Computed values

formula	space group	functional	result	experimental value
La8RuPd2C	P2/m	DFT-r2SCAN	unscreened Drude plasma energy 1.96 eV; lowest bare plasma energy over all polarisations 1.49 eV; position of the lowest plasmon resonance 10.55 eV; solar absorptance at zero transmittance 45 %; luminous transmittance of a 10 nm thick film 29 %; width of the hyperbolic region 0.00 eV	-
RhY2	Pnma, No. 62	DFT-r2SCAN	ωp 2.55 eV; vF,rms 2.52 ×10⁵ m/s; product of electrical resistivity ρ and carrier mean free path λ 20.7 ×10⁻¹⁶ Ω m²; min. plasma freq. 1.86 eV; maximum Drude plasma frequency 3.50 eV; figure of merit ρλ along the optimal transport axis 11.7 ×10⁻¹⁶ Ω m²	-
Tb2Sn2O7	Fd-3m	DFT-r2SCAN	electron density-of-states effective mass 0.35 m0; conduction-band effective DOS at 300 K 5.3e+18 per cm³; CB1–CB2 separation 1.63 eV; hole effective mass mh* 1.9 m0; mh* (DOS) 4.4 m0; valence band effective density of states Nv at 300 K 2.3e+20 per cm³	-
GaCa3Ge2	Pnma, No. 62	DFT-r2SCAN	enthalpy of formation -0.66 eV/atom	-
Au4PdBa8	R-3m, No. 166	DFT-r2SCAN	interband ε2 at 0.5 eV 42; interband ε2 at 0.75 eV 29; interband ε2 at 1 eV 25; interband ε2 at 1.25 eV 24; interband ε2 at 1.5 eV 15; interband ε2 at 2 eV 7.6	-
Zn12AgCu6	R-3, No. 148	DFT-r2SCAN	mean Bader basin volume V_Bader of Cu 13.0 Å³; mean Bader basin volume V_Bader of Ag 17.1 Å³; mean Bader basin volume V_Bader of Zn 12.9 Å³	-
AlY6S4	Cmcm, No. 63	DFT-r2SCAN	mean Bader basin volume V_Bader of Y 17.5 Å³; mean Bader basin volume V_Bader of Al 40.8 Å³; mean Bader basin volume V_Bader of S 26.9 Å³	-
CsH6I3	P-1, No. 2	r2SCAN+rVV10	avg. Bader charge (Cs) 0.85 e; avg. Bader charge (H) 0.02 e; avg. Bader charge (I) -0.32 e	-
Zn2MgCaH8	P-3, No. 147	DFT-r2SCAN	splitting of the top two valence bands 0.58 eV	-
Zr6SiTe2	P-62m, No. 189	DFT-r2SCAN	net spin magnetic moment including spin–orbit interaction 0.82 μB per formula unit	-
C18H28CuF2N4O6	P-1, No. 2	r2SCAN+rVV10	width of the fully spin-polarized energy window below the VBM 0.44 eV; opposite-spin conduction band edge above the CBM 0.53 eV	-
Ag3Ce2KS6	C2/m, No. 12	r2SCAN+rVV10	hole effective mass at 22° from the c axis 1.3 m0; hole mass along the b-axis 1.8 m0; hole mass mh at 3 degrees from [101] 2.2 m0	-
BiSn2In4	R-3m, No. 166	DFT-r2SCAN	electronic density of states N(EF) with SO coupling 0.46 per eV per atom	-
eta-Co3Mo3C	-	r2SCAN + SOC	total spin magnetisation (μ₀M_spin) 0.80 T	-
ZnNi10P3	P-3m1, No. 164	DFT-r2SCAN	interband ε2 at 3 eV 11; interband ε2 at 5 eV 6.5	-
Bi3Pd4Ba2Li	P-4m2, No. 115	r2SCAN+rVV10	ωp 3.05 eV; vF,rms 4.55 ×10⁵ m/s; product of electrical resistivity ρ and carrier mean free path λ 25.5 ×10⁻¹⁶ Ω m²; min. plasma freq. 1.63 eV; maximum Drude plasma frequency 3.56 eV; figure of merit ρλ along the optimal transport axis 19.0 ×10⁻¹⁶ Ω m²	-
NiSrSiN	P4/nmm, No. 129	DFT-r2SCAN	lightness in the CIE L*a*b* color space 65; redness (a*) -2; yellowness (b*) 11; CIELAB chroma C* 11	-
Al2Cu4VTi	P4/mmm, No. 123	DFT-r2SCAN	Vzz at the Ti nucleus -0.08 ×10²¹ V/m²; titanium electric field gradient (EFG) asymmetry parameter 0.95; abs(CQ) for Ti 0.457 MHz; highest pure quadrupole resonance frequency of titanium 0.088 MHz; Vzz at the V nucleus 1.14 ×10²¹ V/m²; vanadium electric field gradient (EFG) asymmetry parameter 0.99	-
AuNiTaTi	P4mm, No. 99	DFT-r2SCAN	Au 5d orbital occupancy per atom 9.5; occupied Au 5d band centre relative to EF -5.50 eV	-
Al2InCsBr8	R-3, No. 148	r2SCAN+rVV10 shifted to the HSE06 gap	RI at 589 nm (polarization ⊥ c) 1.88; RI at 589 nm (along c) 1.87	-
RhMgSrGe2	I-4m2, No. 119	DFT-r2SCAN	resistivity–mean free path product along the worst axis 16.3 ×10⁻¹⁶ Ω m²	-
YSrLiSe3	C2/m, No. 12	r2SCAN+rVV10	shortest Li–Se bond length 2.59 Å; shortest Y–Se bond length 2.83 Å; shortest Sr–Se bond length 3.08 Å	-
PtCo3Fe	P21/m, No. 11	DFT-r2SCAN	Fe local moment 3.09 Bohr magnetons; Pt local moment 0.37 Bohr magnetons	-
orthorhombic tellurium hexafluoride	-	r2SCAN+rVV10	Vzz at the Te nucleus 0.35 ×10²¹ V/m²; tellurium electric field gradient (EFG) asymmetry parameter 0.11	-
Ni7Lu3B2	P63/mmc, No. 194	DFT-r2SCAN	volume 12.6 Å³ per atom	-
YMgPd6	P4/mmm	DFT-r2SCAN	reflectance at 450 nm 58 %; reflectance at 550 nm 52 %; reflectance at 633 nm 45 %; reflectance at 650 nm 46 %	-
Pt4La3Ca3	Amm2, No. 38	DFT-r2SCAN	avg. Bader charge (Ca) 1.17 e; avg. Bader charge (La) 1.38 e; avg. Bader charge (Pt) -1.85 e	-
TaIn2Br8	P-1, No. 2	r2SCAN+rVV10 shifted to the HSE06 gap	direct absorption onset at α = 10 μm⁻¹ 1.23 eV; photovoltaic efficiency limit of a 0.5 μm film from direct optical transitions 27.6 %	-
GaLiK2As2	Cmce, No. 64	DFT-r2SCAN	volume 24.7 Å³ per atom	volume 24.63 Å³/atom (diffraction)
KCs2Sb2Cl9	P-3m1, No. 164	r2SCAN+rVV10	electron effective mass in the ab plane 0.86 m0; electron effective mass along the c axis 0.64 m0	-
Zr2ON2	P1	DFT-r2SCAN	Pugh's ratio B/G 2.13; P-wave velocity VP 7.73 km s⁻¹; speed of sound (transverse waves) 4.15 km s⁻¹; average speed of sound 4.64 km s⁻¹; θ_Debye 587 K; minimum lattice thermal conductivity 1.6 W/mK	-
Zn3Ba4Ge5	P-6m2, No. 187	DFT-r2SCAN	Ge 4p orbital occupancy per atom 3.8; occupied Ge 4p band centre relative to EF -1.97 eV	-